silicon dioxide (No. 198), +2.4% axial strain in the [110] direction / HSE06@PBE / computed smallest valence-to-conduction band gap at the same k-point 7.383 eV; vs experiment: unstrained SiO2 (P42/mnm): optical gap = 8.75 eV (single crystal, 290 K, optical absorption threshold)
BaPbHf2O6 (P4/mmm), -4.5% biaxial strain in the (001) plane / PBEsol / mean in-plane stress σ∥ (positive = tensile) -23.10 GPa
rock-salt hafnium mononitride (No. 225) / LDA / density of states within about 0.2 eV of the Fermi energy 0.295 states/eV per atom / average electron speed at the Fermi level 11.17 10⁵ m/s
CoNi2Si6 (No. 164), (0001) biaxial strain, ε = -1.5% / PBE / cell volume per atom 12.8 A^3/atom
Ag2CdHgAs2S6 (P1) / r2SCAN+D3(BJ) / electron band mass 0.52 m_e
β-triniobium octabromide / LDA / cell volume per atom 24.2 A^3/atom; vs experiment: volume = 25.64 Å³/atom (diffraction)
GaAl (No. 65) / PBE (remark: doubtful: it includes the strain energy of another functional's geometry) / ΔEf 0.03 eV atom⁻¹
Lu2Si2O7 (C2/m) / PBEsol / Debye temperature derived from elastic moduli 466.2 K
TaWS4, 2D sheet, at the lattice parameters of TaWSe4 / PBE / WF 5.93 eV
Ta2Nb4C3 (No. 12), C2/m ordering, 44% unlike pairs / WC (remark: doubtful: it includes the strain energy of another functional's geometry) / ΔE relative to the C2/m ordered structure (50% unlike pairs) -0.150 meV/atom
LuYAl2O6 (No. 155) / LDA / computed energy gap 5.16 eV
rock-salt SrTe (Fm-3m) / PBEsol / static dielectric constant ε0 11.5
rubidium (No. 229) / LDA / cell volume per atom 79.1 A^3/atom; vs experiment: volume = 88.70 Å³/atom (90 K, diffraction)
PdCoGaAl (No. 99) / PBE / density of states within about 0.2 eV of the Fermi energy 0.442 states/eV per atom / average electron speed at the Fermi level 5.408 10⁵ m/s / spin polarization P close to the Fermi level 13.42 % / largest on-site spin moment 0.502 μ_B
Sc3AlN4 (P4/mmm) / PBE / lowest zone-center optical phonon frequency (negative if imaginary) 85.13 cm^-1
BaZnAsI (Pmm2) / PBEsol / ρ_calc 4.451 g/cm3 / mean nearest-neighbour (NN) spacing 2.853 Å / lattice parameter along the a axis 4.354 Å / b lattice parameter 6.472 Å / length of lattice vector c 5.355 Å / Ba-site bond length averaged over the 4 nearest neighbours 3.344 Å